With HSE, we obtain for Ta2Mo2CN3 (No. 6) (remark: doubtful: it includes the strain energy of another functional's geometry) a formation enthalpy of -0.8 eV atom⁻¹.
With GGA-PBEsol, we obtain for hafnium gallium carbide (Hf6Ga2C) (No. 123) (lattice fixed to that of Ti6Ga2C) a frequency of the lowest Γ-point optical mode (negative values denote imaginary frequencies) of 101.1 cm⁻¹.
Calculations on hexagonal Gd2O2S with SevenNet-0 (machine-learned potential) (remark: without LO-TO splitting) yield a highest-frequency Γ mode without LO–TO splitting of 414 cm⁻¹.
Calculations on ordered MgS0.25Se0.5Te0.25 (No. 115) with GGA-PBEsol yield a GH of 14.11 GPa, a Young's modulus (Voigt–Reuss–Hill average) of 38.42 GPa, an elastic tensor component C11 of 71.78 GPa, an elastic tensor component C12 of 29.39 GPa and an elastic tensor component C13 of 41.23 GPa.
With PET-MAD-S 1.6 (machine-learned potential), we obtain for radium gold chloride (RaAu2Cl6) (No. 71) (remark: without LO-TO splitting) a highest-frequency Γ mode without LO–TO splitting of 308 cm⁻¹.
Calculations on CdHg2In3Sb3Se3 (Cm) with GGA-PBEsol yield a mean atomic volume of 32 Å^3/atom.
With PBEsol+SOC, we obtain for lanthanum neodymium indium oxide (LaNdIn2O2) (No. 74) a calculated bandgap energy of 0.0 eV.
With GGA-PBEsol, we obtain for BeZn4S3Te2 (No. 160) (+2% equibiaxial strain in (10-10)) a strain energy Es of 6.272 meV/atom and an avg. in-plane stress (+ = tension) of 2.293 GPa.
With rVV10, we obtain for ordered SnS0.5Se0.5Te (No. 156) (-1% equibiaxial strain in (0001)) (remark: doubtful: it relaxed to a cell whose proportions differ from the given one's by over 8%) a mean atomic volume of 28 Å^3/atom.
As measured, unstrained NbSe2 (R3m) has a volume of 21.62 Å³/atom (diffraction). With GFN1-xTB (tight binding), we obtain for 3R-NbSe2 (-1% equibiaxial strain in (0001)) (remark: doubtful: it relaxed to a cell whose proportions differ from the given one's by over 8%) a mean atomic volume of 17 Å^3/atom.
Calculations on MgV2Te4 (C2/m) with LDA yield a magnetic moment per atom of 0.6 μB/atom.
With v2-sregTM, we obtain for strontium indium tin oxide (SrIn2SnO6) (No. 146) (remark: doubtful) a hole conductivity effective mass (directional harmonic mean) of 3.580 m_0.